How well do first-principles methods describe C12H16F6N2O4V2 (P-1)?

Volume: calculated: r²SCAN+rVV10 9.16 Å³/atom | expt.: 9.29 Å³/atom (93 K, diffraction)